Computed values

AlAsO$_{4}$ (aluminum arsenate) [#82] (+2% equibiaxial strain in (001)) was studied in r2SCAN, where its V/N equals 16.8 Å3/atom. When unstrained AlAsO4 (P3121) is measured, the volume is 13.63 Å³/atom (293 K, diffraction).